At the LAK level, breithauptite (NiSb) [P63/mmc] shows a DOS within ~0.2 eV of EF of 0.441 states/eV per atom.
According to GGA-PBEsol, an atomically thin sheet of Re1 S3 Se1 W1 has a DOS within ~0.2 eV of EF of 0.446 states/eV per atom.
According to WC, Al3 Rh1 Ru2 [P-3m1, No. 164] (with the lattice vectors of RhNi2Al3) has a DOS within ~0.2 eV of EF of 0.492 states/eV per atom.
According to GGA-PBEsol, Co3 La2 [Cmce, No. 64] has a DOS within ~0.2 eV of EF of 0.902 states/eV per atom, a spin polarization near the Fermi level of -28.30 % and a largest local magnetic moment (spin contribution) of 0.780 Bohr magnetons. Experimentally, it has an ordered moment of 0.35 μB (powder, for Co, neutron diffraction).
At the r²SCAN level, Ag1 Al2 Cu1 [P4mm, No. 99] (with the lattice vectors of AgCuIn2) shows a DOS within ~0.2 eV of EF of 0.399 states/eV per atom.
According to DFT-LDA, bcc Ta has a DOS within ~0.2 eV of EF of 1.323 states/eV per atom and a Fermi velocity averaged over the Fermi surface of 6.142 10⁵ m/s.
According to GGA-PBEsol, Au2 In1 [I4/mmm, No. 139] (with the lattice vectors of Au2Al) has a DOS within ~0.2 eV of EF of 0.235 states/eV per atom and a Fermi velocity averaged over the Fermi surface of 12.38 10⁵ m/s.
At the GGA-PBE level, ordered TiGa0.5Al0.5 [Cmmm, No. 65] (+1.5% [010] uniaxial strain) shows a DOS within ~0.2 eV of EF of 0.860 states/eV per atom, a Fermi velocity averaged over the Fermi surface of 3.216 10⁵ m/s, a strain energy Es of 1.142 meV atom⁻¹ and a uniaxial stress (tension positive) of 1.815 GPa.